DFT results

crystal, space group, functional, result, experiment
niobium molybdenum nitride NbMoN2, "P-3m1, trigonal", PET-OMAD-S (machine-learned potential), G_VRH 201.0 GPa; Hill-averaged Young's modulus 501.1 GPa; C11 513.0 GPa; C12 210.0 GPa; C13 207.5 GPa; C33 719.8 GPa, -
rock-salt gallium mononitride, -, GFN1-xTB (tight binding), G_VRH 65.17 GPa; Hill-averaged Young's modulus 163.1 GPa; relative energy vs. the wurtzite polymorph 381.1 meV per atom; Poisson's ratio ν_H in the Hill approximation 0.252; longitudinal sound velocity v_l (polycrystalline) 5.578 km/s; polycrystalline shear wave velocity 3.213 km/s, "GaN (P63mc): Young's modulus = 308 GPa (single crystal), Poisson's ratio = 0.183 (298 K), longitudinal speed of sound = 7.8 km/s (from the single-crystal elastic constants), transverse speed of sound = 4.44 km/s (from the single-crystal elastic constants); GaN (hexagonal, P63mc): shear modulus = 121 GPa (Voigt average of measured single-crystal stiffnesses)"